Calculated properties

Calculations on Sr4GaSi3 (Pmm2) with DFT-PBEsol yield a cell volume per atom of 27.6 A^3/atom.

With DFT-PBEsol, we obtain for discandium carbide (P-3m1, No. 164) a cell volume per atom of 17.6 A^3/atom.

Calculations on CaBeGe₂As₄ (I-4, No. 82) with B3LYP yield a cell volume per atom of 25.1 A^3/atom.

With DFT (r2SCAN), we obtain for Ca2AgGa7 (P-4m2) a cell volume per atom of 19.8 A^3/atom.

With r2SCAN+rVV10, we obtain for barium perchlorate (Fddd, No. 70) a cell volume per atom of 13.6 A^3/atom. As measured, Ba(ClO4)2 (Fddd) has a volume of 13.84 Å³/atom (298 K, diffraction).

Calculations on P₂H (C2/m, No. 12) with optB88-vdW yield a cell volume per atom of 17.1 A^3/atom.

With rev-vdW-DF2, we obtain for ThRu2Si2 (I4/mmm) a cell volume per atom of 17.2 A^3/atom.

Calculations on La2Pd4GaGe3 (P4mm) with DFT (r2SCAN) yield a cell volume per atom of 19.6 A^3/atom.